formula & space group & case & method & remark & result & experiment \\
\hline
orthorhombic ordered Mg$_{0.25}$Cd$_{0.5}$Zn$_{0.25}$Se & Imm2 & - & PBEsol & - & calculated band gap 0.96 eV & - \\
SiGe2N4 & P21/m & at 4 GPa & PBEsol & - & maximum first-shell bond length around nitrogen 1.845 Å; change in cell volume -1.859 % & - \\
rhombohedral CaTi$_{4}$S$_{8}$ & R$\bar{3}$m & - & PBE & - & mean atomic volume 21.3 A^3/atom & - \\
rock-salt LuN & - & +1.6% biaxial strain in the (001) plane, other dimensions held & PET-OMat-S (machine-learned potential) & - & strain-induced change in total energy 8.414 meV atom⁻¹; ⟨σ$_{∥}$⟩ (tension positive) 6.108 GPa & - \\
tetragonal Ca$_{2}$ZnN$_{2}$ & I4/mmm & - & LDA & - & calculated band gap 0.66 eV & band gap 1.6 eV (crystalline Ca2ZnN2, powder) \\
ZrNbSi2 & Pmc21 & - & TPSS & - & electronic density of states near the Fermi level (within about 0.4 eV) 0.460 states/eV per atom & - \\
tetragonal CeRhIn$_{5}$ & P4/mmm & -2.4% biaxial strain in the (001) plane & PBE & - & electronic density of states near the Fermi level (within about 0.2 eV) 0.973 states/eV per atom; spin polarisation of the electronic states near the Fermi level 48.54 %; maximum site-projected spin moment 0.691 μ_B; strain-induced change in total energy 11.80 meV atom⁻¹; ⟨σ$_{∥}$⟩ (tension positive) -3.294 GPa & unstrained CeRhIn5 (tetragonal HoCoGa5-type, P4/mmm): ordered moment 0.54 μB (single crystal, for Ce, 1.5 K, unpolarized single-crystal neutron diffraction) \\
BaNbIr6Si4 & P6/mmm & - & SCAN & doubtful: it includes the strain energy of another functional's geometry & enthalpy of formation -0.48 eV per atom & - \\
orthorhombic Ta$_{2}$O$_{5}$ & Cmmm & -1% biaxial strain in the (001) plane & PBEsol & - & mean atomic volume 13.6 A^3/atom & unstrained Ta2O5 (Pmmm): volume 12.73 Å³/atom (diffraction) \\
monoclinic TaVO$_{5}$ & P2$_{1}$/m & - & PBE+D3(BJ) & doubtful: the cell's symmetry or starting geometry may have kept it from a lower structure & conduction-band effective mass 1.71 m_0 & - \\
SiO2 & I4/mmm & - & PET-OMAD-S (machine-learned potential) & - & mean atomic volume 17.7 A^3/atom & SiO2 (P3221): volume 12.57 Å³/atom (diffraction) \\
tetragonal FeCo$_{3}$PtNi$_{3}$ & P$\bar{4}$m2 & - & BLYP & - & net spin moment 1.28 μB per atom & - \\